Crystal, Symmetry, Method, Calculated min. direct gap [eV], measured
1T-HfSe2, No. 164, GW (G0W0 from PBE), 2.164, "smallest direct gap = 2.02 eV (1T, reflectivity)"